First-principles data

In₂TeSe (P4/mmm)
functional: DFT-PBE
atomic volume: 29 Å³ per atom

YAgAu3In (R3m)
functional: DFT (LDA)
remark: doubtful
atomic volume: 19 Å³ per atom

ZnCd₂MgTeSe₃ (P1)
functional: r2SCAN+D3(BJ)
atomic volume: 28 Å³ per atom

PdSeS (P21/c)
functional: DFT-PBEsol
atomic volume: 20 Å³ per atom

NiAl (P4/mmm)
functional: revPBE
atomic volume: 12 Å³ per atom
expt.: NiAl (Pm-3m): volume 11.96 Å³/atom (diffraction)

Ga₂Ag₂Se₃S (C2)
functional: DFT (LDA)
atomic volume: 23 Å³ per atom

ZnSnO3 (C2/m)
functional: SevenNet-l3i5+D3(BJ) (machine-learned potential)
atomic volume: 12 Å³ per atom

Al5P4As (R3m)
functional: DFT-PBE
atomic volume: 21 Å³ per atom

ST12 Si
functional: GFN1-xTB (tight binding)
atomic volume: 20 Å³ per atom
expt.: Si (Fd-3m): volume 20.02 Å³/atom (diffraction)

InLiSe₂ (R3m)
functional: DFT-PBE
atomic volume: 27 Å³ per atom

W₂S₃Te (Pmc2₁)
functional: r2SCAN+rVV10
atomic volume: 20 Å³ per atom

YKS₂ (R3̄m)
functional: DFT-PBEsol
atomic volume: 25 Å³ per atom
expt.: volume 25.54 Å³/atom (293 K, diffraction)